According to r2SCAN+U, Fe2Ca2NaO5 [P1, No. 1] has an E_form of -2.28 eV atom⁻¹.

According to r2SCAN meta-GGA, cubic CsSnBr3 [Pm-3m] has a density of 4.12 g/cm3.

According to r2SCAN meta-GGA, BeGaAlO4 [R3m] has an E_form of -2.66 eV atom⁻¹.

At the HSE06+D3 level, Fe2O3 [C2/m, No. 12] shows an E_form of -1.76 eV atom⁻¹. As measured, Fe2O3 (trigonal, R-3c) has a formation enthalpy of -1.704 eV/atom (293 K).

According to r2SCAN+rVV10, PtLiKTe2 [P21/m, No. 11] has an E_form of -0.83 eV atom⁻¹.

According to HSE06 hybrid DFT, KBO2 [R-3c, No. 167] has a calculated E_gap of 5.98 eV.

At the r2SCAN meta-GGA level, CoSbTe [P213, No. 198] shows a calculated E_gap of 0.48 eV.

At the r2SCAN+U+rVV10 level, MnTlCl3 [Pnma, No. 62] shows a shear modulus of 14 GPa and an E of 39 GPa.

According to r2SCAN+rVV10, Rb2CuBr2Cl2 [Cmce] has a calculated E_gap of 0.75 eV. Experiment gives it an optical gap of 1.88 eV (powder, called the band gap by the source).

At the DFT (PBE) level, AuBaSb [P63/mmc, No. 194] shows an atomic volume of 31.8 Å³ per atom. Experiment gives AuBaSb (P63/mmc) a volume of 30.26 Å³/atom (293 K, diffraction).

According to the learned potential PET-OMATPES, at its own relaxed structure and not DFT's, IrCo3Eu2 [P63/mmc, No. 194] has an equilibrium volume predicted by a machine-learned interatomic potential of 16.83 Å³ per atom, a formation energy from geometry optimization with a machine learning interatomic potential alone of -0.082 eV atom⁻¹ and a MLIP E_hull (MLIP-relaxed structure) of 168 meV atom⁻¹.

At the DFT (PBE) level, Pd7GdSi [F-43m, No. 216] shows a magnetization M of 0.79 μB/atom.

According to r2SCAN meta-GGA, VRbI3 [P63/mmc, No. 194] has an atomic volume of 38.7 Å³ per atom. In the lab, VRbI3 (P63cm) shows a volume of 37.76 Å³/atom (diffraction).

According to r2SCAN+rVV10, Mn3Ba2As3F [P4/nmm, No. 129] has a calculated direct band gap of 0.63 eV.

At the r2SCANh level, ordered BaZr0.5Ti0.5O3 [Fm-3m, No. 225] shows a calculated direct band gap of 3.67 eV, a density of 6.21 g/cm3 and an energy relative to competing phases of 0 meV atom⁻¹.

According to r2SCAN meta-GGA, Ta5Zn18 [P-3m1] has a calculated E_gap of 0.00 eV.